Computed values

## orthorhombic Ac2Cu2O2SeS in Imma, #74
HSE06 results
volume per atom: 18.9 A^3/atom

## orthorhombic Ba2Y2AgAuTe6 in Amm2, #38
PET-OMat-S (machine-learned potential) results
volume per atom: 32.9 A^3/atom

## orthorhombic PdAg2 in Pnma, #62
SevenNet-l3i5 (machine-learned potential) results
volume per atom: 17.3 A^3/atom

## orthorhombic Ca2Zn4Al3Sn in C222, #21
PBEsol results
remark: doubtful: it relaxed to a cell whose proportions differ from the given one's by over 8%
volume per atom: 19.4 A^3/atom

## monoclinic Tl2HgBr4 in C2/m, #12
r²SCAN results
volume per atom: 34.9 A^3/atom

## La2Zn2AlIn in Cm
BEEF-vdW results
volume per atom: 24.9 A^3/atom

## orthorhombic Pt6AuCu5 in Immm, #71
r²SCAN results
volume per atom: 14.0 A^3/atom

## rhombohedral Y3ScO6 in R-3, #148
SevenNet-0 (machine-learned potential) results
volume per atom: 14.5 A^3/atom

## monoclinic Pb4Sn4S2Te3Se3 in P2/m, #10
vdW-DF3-opt1 results
volume per atom: 28.9 A^3/atom

## monoclinic La2CuSi2 in C2/m, #12
PET-OMAD-S (machine-learned potential) results
volume per atom: 21.6 A^3/atom

## monoclinic Sb2TaVO8 in Cm, #8
MS0 results
volume per atom: 13.2 A^3/atom

## monoclinic Sr4SiGe3F4 in Pm, #6
HSE06 results
volume per atom: 20.8 A^3/atom

## NiPtSn in P21/m
PBEsol results
volume per atom: 15.9 A^3/atom

## PdPS in Pbcn
PET-MAD-S 1.6+D3(BJ) (machine-learned potential) results
volume per atom: 18.0 A^3/atom

## CaZrP2O8 in C2/m
r²SCAN+rVV10 results
volume per atom: 12.9 A^3/atom

## BaSe in Pm-3m
PBEsol results
volume per atom: 30.3 A^3/atom
experimental value: BaSe (Fm-3m): volume 35.94 Å³/atom (diffraction)